DFT results

NaAgF6 (R-3m), at a pressure of 1.5 GPa / HSE06+BSE / binding energy of the lowest direct exciton: 2.655 eV / energy of the lowest bright exciton: 2.275 eV
TaSi (I4_1/amd) / r2SCAN / volume: 15.3 Å³/atom
In2AlBN4 (I-4), uniaxial strain ε = -1% along [110] / PET-OMat-S (machine-learned potential) / volume: 11.4 Å³/atom
alpha-tungstia (P4/nmm), -3.6% biaxial (100) strain at constant perpendicular cell length / HSE06 / theoretical band gap: 1.81 eV [measured: unstrained WO3 (phase not stated): band gap 2.8 eV (orthorhombic)]
ZnHfN2 (I-42d), +2.4% biaxial strain in the (001) plane / PET-MAD-S 1.6 (machine-learned potential) / energy relative to the unstrained cell: 6.899 meV/atom / mean in-plane stress, positive in tension: 3.340 GPa
AgTlTe (Pnma), -0.8% biaxial strain parallel to (001) / r²SCAN+rVV10 / volume: 27.6 Å³/atom [measured: unstrained AgTlTe (Pnma): volume 27.44 Å³/atom (diffraction)]
KGaGe (P63/mmc), on the lattice of KGaSi / r2SCAN (remark: without LO-TO splitting) / highest zone-center phonon: 297 cm-1
Zr3Zn (Pm-3n) / r2SCAN / volume: 20.6 Å³/atom
strontium aluminum tantalate (P4/mmm) / LDA (remark: doubtful: it includes the strain energy of another functional's geometry) / formation energy: -3.66 eV/atom
ZrGaZn2 (I4/mmm), keeping the ZrGaAl2 lattice / LDA / density of states within about 0.2 eV of the Fermi level: 0.740 states/eV per atom / mean Fermi velocity: 4.535 10⁵ m/s
K3InCl6 (R-3) / Hartree-Fock / elastic constant C44: 6.71 GPa / Poisson's ratio (Hill average): 0.295 / longitudinal speed of sound in a polycrystal: 3.312 km/s / transverse speed of sound in a polycrystal: 1.787 km/s / elastic Debye temperature: 183.1 K
Y3Ir2Cu (P4/mmm) / BLYP / volume: 21.2 Å³/atom
ScGa5N6 (P3m1), keeping the ScAl5N6 lattice / TPSS / theoretical band gap: 2.47 eV
CuPS3 (P4_2/mnm), uniaxial strain ε = +1.2% along [001] / r²SCAN+D4 / volume: 20.4 Å³/atom
ScInAu2O6 (P2/m) / r2SCAN (remark: doubtful) / static dielectric constant: 15.0
MgTiIrRh (F-43m) / PBEsol / theoretical band gap: 0.00 eV
Li2Ga2Se3Te (C2), -1% biaxial strain in the (010) plane / PET-OMat-S (machine-learned potential) / volume: 25.4 Å³/atom
Zn2SeTe (P4/mmm) / RPA@r²SCAN / formation energy: -0.39 eV/atom
HgSnS (P3m1) / rev-vdW-DF2 / volume: 28.1 Å³/atom
CuAu-ordered copper aluminum selenide (P-4m2) / r²SCAN+D3(BJ) (remark: without LO-TO splitting) / highest zone-center phonon: 379 cm-1
Al2In2P2AsSb (P1) / PBEsol+D3 / hole mass (harmonic mean over directions): 0.158 m_e
Rb2CdF4 (I4/mmm) / WC / theoretical smallest direct gap: 4.841 eV
Mg2C (Fm-3m), +3% biaxial strain in the (001) plane / PBEsol (remark: doubtful) / mean electronic relative permittivity: 9.559 / long-wavelength refractive index (mean over directions): 3.092
ordered Mg0.5Zn0.5S (Cm) / r2SCAN / density: 3.027 g/cm³ / mean distance to the nearest neighbour: 2.365 Å / lattice constant a: 12.96 Å / lattice constant b: 3.900 Å / lattice constant c: 6.781 Å / β of the conventional cell: 99.90 °